Bi5SbS4Te5 (P3m1)
functional: r2SCAN+D3(BJ)
calculated largest spacing between adjacent energy levels near the Fermi level: 0.347 eV
calculated occupied-unoccupied gap: 0.347 eV

Sr2PbO4-type cadmium stannate, Ca substitutional on Sn, 1 out of 4
functional: r²SCAN
calculated largest spacing between adjacent energy levels near the Fermi level: 1.169 eV
calculated occupied-unoccupied gap: 0.000 eV

RuGa2 (Fddd), In substituting for Ga, 1 in 32
functional: r2SCAN+rVV10+SOC
calculated largest spacing between adjacent energy levels near the Fermi level: 0.255 eV
calculated occupied-unoccupied gap: 0.255 eV
experimental value: undoped RuGa2 (Fddd): band gap = 0.36 eV (polycrystal, 95% dense, Arrhenius fit of resistivity above 500 K)

In8PCAs6 (Amm2), middle dopant pair
functional: HSE
calculated largest spacing between adjacent energy levels near the Fermi level: 0.449 eV
calculated occupied-unoccupied gap: 0.000 eV

Mg3Sn5O8 (Pm)
functional: r2SCAN-L
calculated largest spacing between adjacent energy levels near the Fermi level: 0.814 eV
calculated occupied-unoccupied gap: 0.814 eV

RbNaS (P4/nmm), Zn substitutional on Na, 1 out of 8
functional: GGA-PBEsol
calculated largest spacing between adjacent energy levels near the Fermi level: 1.920 eV
calculated occupied-unoccupied gap: 0.000 eV

MgCd3S3Se (P1)
functional: HSE
calculated largest spacing between adjacent energy levels near the Fermi level: 2.211 eV
calculated occupied-unoccupied gap: 2.211 eV

KLi2As (Pmmn), Mn substitutional on Li, 1 out of 32
functional: HSE
calculated largest spacing between adjacent energy levels near the Fermi level: 0.929 eV
net spin magnetic moment per cell: 4 Bohr magnetons
highest spin magnetic moment among all atomic sites: 4.321 Bohr magnetons

MgNi2O5 (C2221), neutral vacancy on the O sublattice (next to 2 Mg and 2 Ni), cell size N_atoms = 32
functional: HISS
remark: doubtful: the cells may be in different spin or electronic states, so their differences needn't come from the stated change
calculated largest spacing between adjacent energy levels near the Fermi level: 0.745 eV
calculated occupied-unoccupied gap: 0.745 eV
highest spin magnetic moment among all atomic sites: 1.748 Bohr magnetons

ordered Cd0.25Hg0.75Se (I-42m), Bi substitutional on Se, 1 out of 16
functional: r2SCAN0
remark: doubtful
calculated largest spacing between adjacent energy levels near the Fermi level: 0.348 eV
calculated occupied-unoccupied gap: 0.348 eV
net spin magnetic moment per cell: 1 Bohr magnetons
highest spin magnetic moment among all atomic sites: 0.506 Bohr magnetons

SrLa2RuO6 (R-3), neutral Li interstitial, cell size N_atoms = 30
functional: HSE
calculated largest spacing between adjacent energy levels near the Fermi level: 1.697 eV
calculated occupied-unoccupied gap: 1.697 eV
net spin magnetic moment per cell: 5 Bohr magnetons
highest spin magnetic moment among all atomic sites: 1.376 Bohr magnetons

ordered Mg0.25Cd0.25Zn0.5Se (Pmm2), neutral Zn-on-Cd antisite, cell size N_atoms = 32
functional: HSE
calculated largest spacing between adjacent energy levels near the Fermi level: 2.272 eV
calculated occupied-unoccupied gap: 2.272 eV

gadolinium titanate pyrochlore, Hf substitutional on Ti, 1 out of 8
functional: GGA-PBEsol
remark: doubtful: the cells may differ in a second way, such as a distortion that only some of them made, so their differences needn't come from the stated change
calculated largest spacing between adjacent energy levels near the Fermi level: 2.842 eV
calculated occupied-unoccupied gap: 2.842 eV
experimental value: undoped Gd2Ti2O7 (cubic pyrochlore, Fd-3m): band gap = 3.5 eV

HPbSeBr (C2/m)
functional: HSE
calculated largest spacing between adjacent energy levels near the Fermi level: 2.349 eV
calculated occupied-unoccupied gap: 2.349 eV

FrRbSb3 (Fmmm), neutral Rb-on-Fr antisite, cell size N_atoms = 30
functional: HSE
calculated largest spacing between adjacent energy levels near the Fermi level: 0.551 eV
calculated occupied-unoccupied gap: 0.551 eV

Sb2Se2Te (R3m)
functional: evGW0@r2SCAN
calculated largest spacing between adjacent energy levels near the Fermi level: 0.552 eV
calculated occupied-unoccupied gap: 0.552 eV